## Ta5WC6 (Cmmm)
LAK results
N(E) within ~0.4 eV of E<sub>F</sub>: 0.323 states/eV per atom

## trigonal tellurium (#154)
SevenNet-0 (machine-learned potential) results
remark: doubtful: it relaxed to a cell whose proportions differ from the given one's by over 8%
bulk elastic modulus: 50 GPa
experiment: bulk modulus 23 GPa (298 K)

## GeSc<sub>2</sub>Se<sub>2</sub>Te<sub>2</sub>, 2D slab
WC results
calculated band-gap energy: 0.0 eV

## MnFeNi2 (Pmmm), +2.4% biaxial strain in the (001) plane, other dimensions held
PBEsol results
remark: not the ground state
N(E) within ~0.2 eV of E<sub>F</sub>: 1.319 states/eV per atom
Fermi velocity averaged over the Fermi surface: 2.290 10⁵ m/s
near-E<sub>F</sub> spin polarization: 32.79 %
maximum spin magnetic moment on a single atom: 2.372 μB
E<sub>strained</sub> − E<sub>unstrained</sub>: 17.02 meV atom⁻¹
average in-plane stress (tensile positive): 9.724 GPa

## tetragonal ordered TiPtGe<sub>0.5</sub>Si<sub>0.5</sub> (#115), +1.5% biaxial strain in the (001) plane
LDA results
average volume per atom: 17 Å^3/atom

## TiO2 (P6222), -4.5% biaxial strain in the (11-20) plane, other dimensions held
SevenNet-0 (machine-learned potential) results
E<sub>strained</sub> − E<sub>unstrained</sub>: 41.69 meV atom⁻¹
average in-plane stress (tensile positive): -7.811 GPa

## monoclinic As<sub>4</sub>N<sub>3</sub>F<sub>3</sub> (#12)
PBEsol results
remark: doubtful
E<sub>form</sub>: -0.4 eV atom⁻¹

## tetragonal magnesium tin nitride (#122)
PBEsol results
remark: without LO-TO splitting
ω<sub>max</sub>(Γ): 625 cm⁻¹

## hexagonal WZrC<sub>2</sub> (#187), +1.2% biaxial strain in the (0001) plane
SevenNet-l3i5 (machine-learned potential) results
average volume per atom: 12 Å^3/atom

## L10 NiFe, -1% uniaxial strain along [110]
LDA results
total magnetic moment per atom: 1.5 Bohr magnetons per atom
experiment: unstrained Fe0.5Ni0.5 (alloy, Fm-3m): saturation moment per atom 1.65 μB (magnetisation)

## trigonal NbWSe<sub>2</sub>Te<sub>2</sub> (#156)
r2SCAN+D3(BJ) results
calculated band-gap energy: 0.0 eV

## hexagonal CoNbB (#189)
PBEsol results
remark: doubtful
total magnetic moment per atom: 0.1 Bohr magnetons per atom

## monoclinic ordered IrGe<sub>0.5</sub>Si<sub>0.5</sub> (#4)
PBE results
remark: doubtful
N(E) within ~0.2 eV of E<sub>F</sub>: 0.117 states/eV per atom

## monoclinic Al<sub>4</sub>Ni<sub>3</sub>Pt (#6)
PET-OMat-S (machine-learned potential) results
shear modulus (VRH average): 60.91 GPa
Hill-averaged Young's modulus: 161.4 GPa

## tetragonal GeHfO<sub>4</sub> (#113)
RPBE results
electron band mass: 0.45 m_0

## cubic ordered Ga<sub>0.75</sub>Al<sub>0.25</sub>N (#215), +1.6% biaxial strain in the (001) plane
vdW-DF results
lowest zone-center optical phonon frequency (negative if imaginary): 174.4 cm⁻¹